HSE06+BSE predicts that ordered Mg₀.₇₅Zn₀.₂₅O (Cmmm) has a refractive index at 589 nm including excitonic effects of 1.897. DFT (r2SCAN) gives GeSi₈C (R3m) (P = 4 GPa) a softest optical mode frequency at q = 0 (negative if unstable) of 73.16 cm⁻¹. DFT (PBEsol) predicts that In₄ZnAs₄S (R3m) has a softest optical mode frequency at q = 0 (negative if unstable) of 30.73 cm⁻¹. rev-vdW-DF2 gives orthorhombic nickel germanide (Pnma) a volume per atom of 13.5 Å^3/atom. Experiment gives NiGe (Pnma) a volume of 13.40 Å³/atom (diffraction). GW (G0W0 from r²SCAN) predicts that CsLaHgBr₆ (cesium lanthanum mercury bromide) (P312) (P = 1 GPa) has a theoretical band gap Eg of 4.09 eV. hybrid DFT (HSE06) gives MgZn₂Ge₃ (magnesium zinc germanide) (Cmmm) an electronic DOS in a window of about ±0.2 eV centered on the Fermi energy of 0.301 states/eV per atom. DFT (PBEsol) predicts that CrB-type vanadium monoboride (+1.2% equibiaxial strain in (100)) has an electronic DOS in a window of about ±0.2 eV centered on the Fermi energy of 0.317 states/eV per atom, an average vF of 3.990 10⁵ m/s, an energy difference ΔE with respect to the unstrained lattice of 5.123 meV/atom and an avg. in-plane stress (+ = tension) of 7.570 GPa. r²SCAN+D3(BJ)-ATM gives Ba₂OsH₆ (barium osmium hydride) (Fm-3m) a volume per atom of 14.3 Å^3/atom. evGW0@PBEsol gives ordered In₀.₅Al₀.₅P (P-4m2) (+2% equibiaxial strain in (001)) a theoretical minimum direct band gap of 2.372 eV. When In0.5Al0.5P (alloy, F-43m) is measured, the smallest direct gap is 2.69 eV (film, 5 K). DFT (r2SCAN) gives In2B4As3Sb3 (P3m1) (remark: without LO-TO splitting) a highest phonon wavenumber at q = 0 (without LO–TO splitting) of 646 cm⁻¹. PET-OMat-S (machine-learned potential) predicts that Sc₂ZrMg intermetallic (Pmm2) has a softest optical mode frequency at q = 0 (negative if unstable) of 79.91 cm⁻¹. DFT (PBEsol) predicts that ordered MgAs₀.₅P₃.₅ (P1) (+1% equibiaxial strain in (001)) has a volume per atom of 20.0 Å^3/atom. DFT (PBEsol) gives ordered In₀.₂₅Al₀.₇₅As (P-43m) (+0.8% [001] uniaxial strain) (remark: without LO-TO splitting) a highest phonon wavenumber at q = 0 (without LO–TO splitting) of 361 cm⁻¹. DFT (r2SCAN) gives HfZrSi (hafnium zirconium silicide) (Ima2) a volume per atom of 19.0 Å^3/atom. r²SCAN+SOC predicts that Pt₃Zn intermetallic (Cmmm) has a heat of formation of -0.34 eV per atom. r²SCAN+D3(BJ)-ATM gives Al₄TiSnO₁₀ (aluminum titanium tin oxide) (Amm2) a volume per atom of 10.5 Å^3/atom.